Q: What does hybrid DFT (HSE06) give for K2CuSb (Cmcm)?
A: The theoretical bandgap is 1.76 eV.

Task: estimate the DFT (r2SCAN) result for strontium gallium tin hydride (SrGaSnH) (P3m1).
Answer: theoretical direct band gap 0.92 eV

Task: estimate the DFT (r2SCAN) result for MnAl6 (Cmcm).
Answer: theoretical bandgap 0.00 eV
Measurements on it find a band gap of 0 eV (metallic, no gap).

Q: What does VASP (PBEsol with hybrid band edges) give for 10^19.05 cm⁻³ Na-doped SnS from growth at 350 °C and anion share 1 (remark: in holes, at the solubility limit)?
A: The base-10 logarithm of the doping limit per cm³ is 19.86.

Task: estimate the r²SCAN+rVV10 result for Cs3CdCl5 (I4/mcm).
Answer: average volume per atom 34.4 Å3/atom

Task: estimate the DFT (r2SCAN) result for intermetallic AcAuAl (Pnma).
Answer: magnetic moment per atom 0.00 μ_B/atom

Task: estimate the RPBE result for the (11-21) surface of Y3PdAg2In3 (P-6).
Answer: RPBE molecular adsorption energy of N2 -0.24 eV

Task: estimate the r²SCAN (on a learned potential's structures, which DFT didn't relax again where its forces were small, with any size correction from that potential's own relaxations) result for Zn3Sb4O6F6 (I-43m).
Answer: zinc vacancy migration energy 1.41 eV

Q: What does r²SCAN+rVV10 give for Ba11Te9F4 (R-3m)?
A: The theoretical density is 5.04 g/cm³, the energy above the convex hull of competing phases is 124 meV per atom and the E_coh per atom is 4.61 eV atom⁻¹.

Task: estimate the DFT (PBE) result for CsCl-type MgRh.
Answer: average volume per atom 15.2 Å3/atom
When it is measured, the volume is 14.88 Å³/atom (diffraction).

Task: estimate the DFT (r2SCAN) result for Gd3Pt (Pnma) (remark: the magnetic order is undecided).
Answer: maximum local magnetic moment 7.28 μ_B, magnetic polarization J 2.40 T, Fermi-level spin polarization magnitude 19 % and min(E_non-FM) − E_FM 3 meV per magnetic atom

Task: estimate the DFT (r2SCAN) result for protactinium telluride (PaTe) (R-3m).
Answer: average volume per atom 30.1 Å3/atom

Q: What does vdW-DF3-opt2 give for SnGeS2 (P21/m)?
A: The ΔE_f is -0.43 eV atom⁻¹.

Task: estimate the VASP (PBEsol with hybrid band edges) result for Na-doped (10^20.05 cm⁻³) SnS alloyed with 10% SnSe and grown at 300 °C with an anion share of 0.85 (remark: in holes, at the solubility limit).
Answer: base-10 logarithm of the doping limit per cm³ 19.60

Task: estimate the DFT (r2SCAN) result for BaSeS (Cc).
Answer: average volume per atom 31.8 Å3/atom

Task: estimate the r²SCAN+rVV10 result for a (100) slab of RbSiHSe (C2/m).
Answer: ionisation energy 3.60 eV